formula  space group  case  theory  remark  result  experimental value
Li2AuGe  F-43m, #216  +0.8% uniaxial strain along [001]  DFT (PBEsol)  -  mean density of states in a window of roughly ±0.2 eV centred on E_F 0.256 states/eV per atom; ⟨v_F⟩ 9.716 10⁵ m/s; E(ε) − E(0) 0.086 meV atom⁻¹; σ (uniaxial, tension positive) 0.285 GPa  -
Ti6CN5  P2/m, #10  +1.5% uniaxial strain along [010]  DFT (r2SCAN)  -  E(ε) − E(0) 2.961 meV atom⁻¹; σ (uniaxial, tension positive) 6.914 GPa  -
NaOH  Pbcm  -  PBE0@PBE  -  calculated energy gap 6.00 eV  -
Mg2GeSiO6  R3, #146  -3.6% biaxial strain in the (0001) plane  HSE06@PBE  -  calculated energy gap 7.20 eV  -
Sr2TiMnO6  Fm-3m  -  DFT (PBE)  not the ground state; doubtful  hole effective mass m_h* harmonically averaged over directions 3.026 m_0  -
WMoO6  Amm2, #38  -  DFT (PBE)  -  CBM effective mass 0.48 m_0  -
Li2TaNbO6  C2, #5  -  LAK  -  CBM effective mass 1.66 m_0  -
Cs3BrI2  C2/m, #12  -  TPSS  -  CBM effective mass 0.30 m_0  -
Sc2InGa3N6  Pm, #6  -  DFT (PBEsol)  -  average volume per atom 10.6 Å^3/atom  -
cubic zirconium mononitride  -  +2% biaxial strain in the (001) plane  vdW-DF-cx  -  average volume per atom 12.3 Å^3/atom  unstrained ZrN (Fm-3m): volume 11.99 Å³/atom (diffraction)
IrV2NbO8  Cmmm  -  SevenNet-0 (machine-learned potential)  without LO-TO splitting  highest phonon wavenumber at q = 0 (without LO–TO splitting) 665 cm-1  -
NbWMo2S8  Pmm2, #25  -  PBE+D3(BJ)  -  formation energy per atom -1.03 eV/atom  -
GeSi2  Imma, #74  at 4.5 GPa  DFT (PBEsol)  doubtful  CBM effective mass 0.27 m_0  -
PbCdTe2  P-4m2, #115  -  DFT (PBEsol)  -  minimum optical phonon frequency ω_min at the Γ point (imaginary modes negative) 21.27 cm-1  -
Cs2AuInI6  Pmn2_1, #31  -  HSE06@PBE  -  calculated minimum vertical band gap 1.047 eV  -
Zr2AgCu3  P3m1, #156  -  SevenNet-0 (machine-learned potential)  -  average volume per atom 17.4 Å^3/atom  -
delta-molybdenum mononitride  P6_3mc, #186  +2% biaxial strain in the (0001) plane  TPSS  -  calculated energy gap 0.00 eV  unstrained MoN (hexagonal, ordered, P63mc): band gap 0 eV (a metal, no gap)
Al7As4Sb3  R3m, #160  -  revTPSS  -  CBM effective mass 0.11 m_0  -
Pt3Zn3AlSn  Amm2  at 12 GPa  DFT (PBE)  -  calculated energy gap 0.00 eV  -
silver hydrogen fluoride  R-3m, #166  on the lattice of NaHF2  DFT (PBEsol)  doubtful  ε_s 5.2  -
PdCo2Si6  P-3m1  -4.5% biaxial strain in the (10-10) plane  DFT (LDA)  -  c lattice constant 9.321 Å; mass density 5.639 g/cc; average nearest-neighbor distance ⟨d_NN⟩ 2.247 Å; shortest Pd–X distance (X in the first shell) 2.386 Å; longest Pd–neighbour distance in the first coordination sphere 2.492 Å; ε_⊥ (normal to the (10-10) plane) 5.948 %  -
Pd2AlSi2  P-3m1, #164  -  MACE-MPA-0 (machine-learned potential)  -  bulk modulus B_0 124 GPa  -
ZnHgSTe  R3m, #160  -  DFT (LDA)  -  average volume per atom 26.1 Å^3/atom  -
Cd3S2Se  P2/m, #10  -1.6% biaxial strain in the (001) plane  DFT (PBEsol)  -  lattice constant a 6.618 Å; cell parameter along the b axis 3.811 Å; c lattice constant 9.657 Å; mass density 6.550 g/cc; average nearest-neighbor distance ⟨d_NN⟩ 2.703 Å; shortest Cd–X distance (X in the first shell) 2.673 Å  -